DFT results

Formula & Space group & Case & Theory & Remark & Result & lab value \\
\hline
Cs$_3$SbTe$_4$ & P1, no. 1 & - & r2SCAN+rVV10 & - & heat of formation -0.83 eV per atom & - \\
BaSrCu$_8$(010) slab & Cmcm, no. 63 & - & PBE & - & E$_{vac}$ − E$_F$ 2.30 eV & - \\
La$_3$Si$_5$ contact to 3 × 10²⁰ cm⁻³ doped Si with 3/3 monolayer of Sn in atomic plane 1 & - & - & VASP (PBE) & - & energy depth of E$_F$ within the slab's own electronic bands 0.00 eV; log₁₀ ρ$_c$,n -9.32 Ω cm²; log10 of the p-type specific contact resistivity -8.57 Ω cm² & - \\
TbScH$_4$ & P4/mmm, no. 123 & - & r²SCAN & - & volume 10.4 Å³ per atom & - \\
Pr4O4Se3 & Amm2 & - & r²SCAN & - & volume 20.6 Å³ per atom & volume 20.11 Å³/atom (293 K, diffraction) \\
Os$_3$Au on the Os(0001) substrate at a temperature of 275 °C and a pressure of 1000 Pa & - & - & VASP (RPBE) & counted from water less hydrogen & ΔE(O*) -0.19 eV & - \\
WSe2: monolayer WSe2 with 3 Si added and 2 Se removed, structure e87c59 & - & - & our DFT code (PBEsol) & - & energy relative to the starting structure -1.02 eV & - \\
HfO2: monoclinic HfO2 with 1 O and 3 H added, in charge state −1, structure b96907 & - & - & r²SCAN & - & energy relative to the starting structure -3.40 eV & - \\
LuOs$_2$Si$_2$ & I4/mmm, no. 139 & - & r2SCAN+rVV10 & - & heat of formation -0.73 eV per atom & - \\
RhPdAs(001) slab & Pnma, no. 62 & - & r2SCAN+rVV10 & - & E$_{surf}$ 1.63 J/m2 & - \\
TlSc$_2$InS$_4$(0001) slab & P$\bar{6}$m2, no. 187 & - & r2SCAN+rVV10 & - & valence band maximum below the vacuum level 5.10 eV & - \\
MoS2 with 15% WS2, doped with 10^17.85 cm⁻³ P, grown at 650 °C with anion share 0.62 & - & - & VASP (PBEsol with hybrid band edges) & - & log₁₀(p/cm⁻³) 16.37; solid solubility as log10(atoms/cm³) 17.02; chemical potential excess over saturation 0.262 eV & - \\
Ba$_2$Pt$_2$SiAs & P2$_1$, no. 4 & - & r²SCAN & - & density 8.41 g/cm3; energy relative to the most stable decomposition products -14 meV/atom; energy of cohesion 4.96 eV per atom; DOS(E$_F$) 0.31 per eV per atom & - \\
Ta2NbCl7 & I4/m & - & HSE06 & - & theoretical band-gap energy 1.35 eV & - \\
LuAsTe(010) slab & Cmcm, no. 63 & - & PBE & - & E$_{surf}$ 0.01 J/m2 & - \\
CsLi$_2$(OH)$_3$ & P2$_1$/m, no. 11 & - & r²SCAN & - & density 3.22 g/cm3; energy relative to the most stable decomposition products -21 meV/atom; energy of cohesion 3.74 eV per atom & - \\
H–Si(O)(O)–O–Si–CH$_3$ surface dimer (ε = +0.5%) & - & - & Quantum ESPRESSO (PBE, equivalent core) & - & O 1s CLS -0.03 eV; Si 2p XPS shift of the right-hand atom 1.41 eV & - \\
LaRuGaGe$_2$ & Imm2, no. 44 & - & r²SCAN & - & theoretical band-gap energy 0.00 eV & - \\
LiBiF6 & R-3 & - & r2SCAN+rVV10 & - & heat of formation -2.39 eV per atom & - \\
ScNb$_9$ & P4/mmm, no. 123 & - & PBE & - & volume 18.7 Å³ per atom & - \\
LiPt$_2$ & Fd$\bar{3}$m, no. 227 & - & PBE & - & magnetization M 0.00 μB/atom & - \\
HoCuPb(10$\bar{1}$2) slab & P6$_3$mc, no. 186 & - & r²SCAN & - & r2SCAN energy change on adsorption of CH$_4$ without dissociation -0.25 eV & - \\
Pm$_2$SnI$_2$ & R$\bar{3}$m, no. 166 & - & vdW-DF3-opt2 & - & heat of formation -1.16 eV per atom & - \\
KAcTe2 & Fm-3m & (331) surface & r2SCAN+rVV10 & - & E$_{surf}$ 0.45 J/m2 & - \\
PbF$_4$ & I4$_1$/amd, no. 141 & - & HSE06 & - & theoretical minimum direct band gap 3.23 eV & - \\
Au on AO-ended BaZrO3 at +0% strain, with Ti in its skin & - & - & HSE06 conduction edge with PBEsol band alignment & - & electron SBH 2.71 eV & - \\
LaGeSbO$_6$ & P312, no. 149 & - & r2SCAN+rVV10 & - & density 6.02 g/cm3; energy relative to the most stable decomposition products -31 meV/atom; energy of cohesion 5.55 eV per atom & - \\
LaNi4Pb & F-43m & - & r2SCAN+rVV10 & - & volume 15.5 Å³ per atom & - \\
YRhSi$_3$(100) slab & I4mm, no. 107 & - & r²SCAN & - & E$_{surf}$ 1.23 J/m2 & - \\
Cs$_2$NiCuAs$_2$ & Pmc2$_1$, no. 26 & - & r²SCAN & - & density 4.83 g/cm3; energy of cohesion 3.01 eV per atom; DOS(E$_F$) 0.595 per eV per atom & - \\
Na-doped CdTe (10^20.2 cm⁻³) grown at 700 °C with an anion share of 0.1 & - & - & VASP (PBEsol with hybrid band edges) & an upper limit & log₁₀(p/cm⁻³) 0.0000 & - \\
10 µm of 3C-BN, doped to 2e15 cm⁻³ & - & - & PBE bands corrected to HSE06 with PBE electron-phonon scattering, in energy-diffusion and device equations & - & reverse breakdown voltage 3570 V & - \\